Simulation summary

Compound & Space group & Case & Functional & Remark & Result & measured \\
\hline
tetragonal Ca3SiO5 (tricalcium silicate) & No. 140 & - & r2SCAN meta-GGA & - & elastic constant C33 201.6 GPa; elastic constant C44 82.27 GPa; Poisson's ratio (Hill average) 0.241; longitudinal speed of sound in a polycrystal 7.584 km/s; transverse speed of sound in a polycrystal 4.428 km/s; elastic Debye temperature 634.6 K & - \\
monoclinic Ta2O5 (tantala) & No. 12 & uniaxially strained by +2.4% along [001] & r2SCAN meta-GGA & doubtful: it relaxed to a cell whose proportions differ from the given one's by over 8% & volume 17.8 Å³ per atom & unstrained Ta2O5 (Pmmm): volume 12.73 Å³/atom (diffraction) \\
Pt4NiCu5 & C2/m & - & DFT (PBEsol) & - & net magnetic moment 0.06 μB per atom & - \\
zircon-type lutetium orthovanadate & - & uniaxially strained by +1% along [110] & DD-PBE0 & - & theoretical smallest direct gap 4.941 eV & unstrained LuVO4 (I41/amd): band gap 3.8 eV (single crystal) \\
tetragonal ZrIr2Co & No. 123 & - & DFT (PBEsol) & - & mean Fermi velocity 3.952 10⁵ m/s & - \\
triclinic CrCu4 & No. 2 & - & DFT (PBEsol) & not the ground state & density of states within about 0.4 eV of the Fermi level 0.586 states/eV per atom; largest spin moment on one atom 3.039 μB & - \\
permingeatite (Cu3SbSe4) & - & (110) biaxial strain, ε = -0.75% & HSE06 hybrid DFT & - & density of states within about 0.2 eV of the Fermi level 0.058 states/eV per atom & - \\
tetragonal ScPb2TaO6 & No. 123 & - & vdW-DF-cx & - & theoretical smallest direct gap 2.018 eV & - \\
hexagonal Fe2Au3Ge & No. 194 & - & PBEsol+SOC & - & density of states within about 0.4 eV of the Fermi level 0.778 states/eV per atom; largest spin moment on one atom 3.021 μB; largest orbital moment on one atom, in size 0.024 μB & - \\
C5H3Cl2HgI2P & C2/c & - & rVV10 & - & formation energy -0.17 eV per atom & - \\
orthorhombic ordered Hf0.5Ti0.5Cr2 & No. 51 & - & r2SCAN meta-GGA & - & longest distance from Hf to its first shell of neighbours 3.036 Å & - \\
cubic CrIr3 & No. 221 & uniaxially strained by +1.5% along [111] & r²SCAN+SOC & - & density of states within about 0.2 eV of the Fermi level 0.699 states/eV per atom; largest spin moment on one atom 2.511 μB; largest orbital moment on one atom, in size 0.081 μB & - \\